full-Heusler MnRh2Sn; DFT (PBE); K_0: 172 GPa
SrHgPI in #25; r2SCAN+D3(BJ)-ATM; K_0: 26 GPa
CaCuSe2 in #123; DFT (r2SCAN); K_0: 56 GPa
ZrSiC2 in #186; MACE-MPA-0 (machine-learned potential); K_0: 147 GPa
ordered CdTe0.75Se0.25 in #160; DFT (PBEsol); K_0: 51 GPa
YSc2N3 in I4/mmm; DFT (PBE); K_0: 177 GPa
rock salt CeS, on the lattice of LaS; DFT (r2SCAN); K_0: 64 GPa [expt.: unstrained CeS (Fm-3m): bulk modulus 82 GPa (powder, isothermal, static compression)]
Cd2BeSSe2 in I-4m2; DFT (r2SCAN); K_0: 62 GPa
In3P2As in #44; DFT (r2SCAN); K_0: 64 GPa
Cd6S4SeTe in #156; Stillinger-Weber (force field); K_0: 57 GPa
MgHgO2 in P3m1; PET-OMat-S (machine-learned potential); K_0: 90 GPa
LiPd2Sn in #225; MACE-MPA-0 (machine-learned potential); K_0: 94 GPa
GaN; SevenNet-0+D3(BJ) (machine-learned potential); K_0: 187 GPa [expt.: bulk modulus 188 GPa (hexagonal)]
ordered AlP0.75As0.25 in #38; PET-OMat-S (machine-learned potential); K_0: 79 GPa
ScAl3O6 in #164; MACE-MPA-0 (machine-learned potential); K_0: 196 GPa
Pt; revPBE; K_0: 233 GPa [expt.: bulk modulus 278 GPa]
HgSnSe2 in #166; PET-OMat-S (machine-learned potential); K_0: 50 GPa
InAlO3 in #221; DFT (r2SCAN); K_0: 206 GPa
MnFePd in #156; SevenNet-0 (machine-learned potential); K_0: 194 GPa
Ga2AlAs2Bi in #119; PBE+D3; K_0: 55 GPa
In2GaSb3 in #156; DFT (PBE); K_0: 39 GPa
LiBiO3 in R-3c; SevenNet-l3i5 (machine-learned potential); K_0: 96 GPa
ordered Ga0.5Al0.5P0.5Sb0.5 in #25; DFT (PBEsol); K_0: 66 GPa
Hf2TiNiSi4 in Pm; MACE-MPA-0 (machine-learned potential); K_0: 145 GPa
ZnSnN2 in #216; PET-OMat-S+D3(BJ) (machine-learned potential); K_0: 131 GPa
Sr2HfPbO6 in #225; SevenNet-l3i5 (machine-learned potential); K_0: 132 GPa
ordered AlP0.2As0.8 in #8; PET-OMat-S+D3(BJ) (machine-learned potential); K_0: 75 GPa
ordered Ta0.5Nb0.5Si in #71; DFT (PBEsol); K_0: 185 GPa
ordered KBr0.5I0.5 in #123; DFT (PBE); K_0: 14 GPa
Sc2AlN3 in #71; DFT (r2SCAN); K_0: 225 GPa
SbNbS4 in P-6m2; rVV10; K_0: 44 GPa
ZnSnO2 in #6; PBE+D3(BJ); K_0: 47 GPa